Ho2Ni2Al in Immm was studied in r²SCAN, with independent particles, where its thin-film extinction coefficient (k) at λ = 193 nm equals 1.76 and its film n at 193 nm equals 1.34.

Within r²SCAN, the (103) surface of La3Ta2N6 in I4/mmm is found to have a vacuum work function of 2.86 eV.

In the lab, CdP2 (P43212) shows a band gap of 2.02 eV (single crystal, 293 K). Within HSE06, CdP2 in Pna21 is found to have a theoretical smallest direct gap of 2.43 eV.

Within Boltzmann equation in r²SCAN+U, perovskite scandium chromite (temperature: 300) is found to have a mean relative phonon linewidth at 300 K (BTE, r2SCAN+U) of 2.25 % and a relative contribution of phonon coherences to the lattice thermal conductivity at 300 K (BTE, r2SCAN+U) of 11.23 %.

Within Boltzmann equation in r²SCAN+U, with Mg's mass set to 87.6, MgNi$_{4}$O$_{8}$ in R-3m, #166 (temperature: 300, mass of: Mg, mass: 87.6) is found to have a mean fractional linewidth ⟨Γ/ω⟩ at T = 300 K from the phonon BTE (r2SCAN+U, one element assigned a different mass) of 0.73 %, a coherence fraction κ$_{C}$/κ$_{L}$ at 300 K (r2SCAN+U, BTE, one element's mass changed) of 1.65 %, a proportion of heat-carrying phonon scattering caused by 4-phonon interactions at 300 K (Peierls-Boltzmann equation, r2SCAN with a Hubbard U correction, one element assigned a different mass) of 3.8 % and a mean free path above which phonons carry half of the heat at 300 K (Boltzmann transport equation, r²SCAN+U, altered mass for one element) of 48.1 nm.

Within r²SCAN, MoN2 in P-6m2 is found to have a rigidity modulus of 218 GPa and a Young's modulus of elasticity of 541 GPa.

Within r²SCAN, LaIn$_{4}$ in Cmmm, #65 is found to have a B$_{0}$ of 51 GPa.

As measured, Sr2Sc2(B2O5)(BO3)2 (P-1) has a volume of 11.60 Å³/atom (diffraction). Within r²SCAN0, Sr$_{2}$Sc$_{2}$(B$_{2}$O$_{5}$)(BO$_{3}$)$_{2}$ in P-1, #2 is found to have a volume per atom of 11.5 Å³/atom.

Within r²SCAN+rVV10, K$_{2}$Sb$_{3}$Te$_{6}$ in C2/m, #12 is found to have a mass density of 4.95 g/cm3, a decomposition energy ΔE$_{d}$ (compound minus competing phases) of 39 meV atom⁻¹, a cohesion energy of 2.71 eV/atom and a density of states at the Fermi level of 0.46 per eV per atom.

A (0001)-oriented surface of InSnTe in R-3m, #166 was studied in r²SCAN+rVV10, where its E$_{surf}$ equals 0.12 J/m^2.

Within r²SCAN, Mg6Rh5 in I4/mmm is found to have a volume per atom of 15.3 Å³/atom.

Sr2Cu(PO4)2 in C2/m was studied in r²SCAN+U, where its mass density equals 3.85 g/cm3.